Simulation summary

GdVO4 in P4/nbm, -3% uniaxial strain along [110], other dimensions held | PBEsol | lowest ω_opt(Γ) (< 0 if imaginary) 105.8 1/cm
zinc-blende CdS in F-43m, -1% uniaxial strain along [001] | HSE06 | computed band-gap energy 1.87 eV [expt.: unstrained CdS (cubic, F-43m): band gap = 2.41 eV]
Ba2RuRhSi2 in P-4m2 | PBEsol | volume 26.0 A^3/atom
BeCd2Se3 in P3m1 | MS0 | volume 24.8 A^3/atom
VS2 in R3m, -1.2% uniaxial strain along [1-100] | r²SCAN+D3(BJ) | lowest ω_opt(Γ) (< 0 if imaginary) 217.9 1/cm
Ti2In2N in R-3m | r²SCAN | volume 16.4 A^3/atom
TiMo3Si2C6 in P3m1 | r²SCAN+rVV10 | mean density of states in a window of roughly ±0.4 eV centred on EF 0.416 states/eV per atom
CdZr2N in R-3m, on the lattice of MgZr2N | r²SCAN | ab-plane electron-phonon resistivity at 300 K 35.58 uOhm cm | phonon contribution to the c-axis resistivity at 300 K 50.30 uOhm cm | electron-phonon coupling parameter 0.670 | electronic mean free path at T = 300 K 4.255 nm
Na2InBiI6 in R3 | DD-PBE0 | computed lowest direct bandgap 2.671 eV
In3GaBi4 in I-42m | PET-OMat-S (machine-learned potential) (remark: metallic, and in good metals electrons carry most of the heat; the lattice part leaves out scattering by electrons, so may be too high) | average lattice thermal conductivity at 300 K 4.414 W/m-K | lattice thermal conductivity perpendicular to the c axis at 300 K 4.596 W/m-K | lattice thermal conductivity parallel to c (300 K) 4.051 W/m-K | average lattice thermal conductivity of the isotopically pure crystal at 300 K 4.417 W/m-K
YNi4Ge in Cmmm | HSE06 | lowest ω_opt(Γ) (< 0 if imaginary) 99.13 1/cm
Sr2CuAl in R3m | r²SCAN | volume 34.5 A^3/atom
VWS3Se in P3m1, on the lattice of TaWS3Se | r²SCAN+D3(BJ) | mean NN distance 2.418 Å | avg. NN distance at the V site (6 neighbors) 2.429 Å
KLi3TiS4 in P-43m | PET-MAD-S 1.6+D3(BJ) (machine-learned potential) | longitudinal wave velocity of the polycrystalline aggregate 4.511 km/s | S-wave velocity of the polycrystalline material 1.953 km/s | Debye temperature derived from elastic moduli 225.5 K
MgCdSe2 in P1 | r²SCAN | volume 26.8 A^3/atom
Fr2NaGaF6 in Fm-3m | r²SCAN (remark: doubtful) | hole effective mass mh* harmonically averaged over directions 3.088 m₀
YPtGe in P63mc | MACE-MPA-0 (machine-learned potential) | volume 20.1 A^3/atom
FeCd3Se4 in P-42m | AM05 (remark: doubtful: it includes the strain energy of another functional's geometry) | ΔHf -0.39 eV atom⁻¹
Li2Na2ZrS3Se in P1 | PET-OMat-S (machine-learned potential) | volume 27.2 A^3/atom
InAgAs2 in P2/m | HSE06 (remark: doubtful: it relaxed to a cell whose proportions differ from the given one's by over 8%) | ΔHf 0.08 eV atom⁻¹
Mg3ZnO4 in Pmmm, -1% uniaxial strain along [010] | PBEsol on HSE06 bands + SOC | spherically averaged electron mobility μn (300 K) 237.3 cm2/V·s | longitudinal electron mobility (parallel to stress, 300 K) 248.3 cm2/V·s | average electron mobility perpendicular to the stress at 300 K 231.9 cm2/V·s
Cu2ZnI4 in I-42m | DD-PBE0 | computed band-gap energy 3.35 eV [expt.: Cu2ZnI4 (I-42m): band gap = 3.1 eV (film, optical absorption)]
L10 MnAl | r²SCAN | cell parameter a 2.715 Å | unit-cell edge length c 3.653 Å | mass density 5.054 g/cm^3 | mean NN distance 2.649 Å | shortest Al nearest-neighbour distance 2.649 Å | maximum distance from Al to its first-shell neighbors 2.715 Å [expt.: a = 2.77, c = 3.54 Å (τ, tetragonally distorted CsCl type); MnAl (τ (L1_0), P4/mmm): density = 5.2 g/cm³]
In3Al4P7 in R3m | PBEsol | total (electronic + ionic) dielectric constant 11.8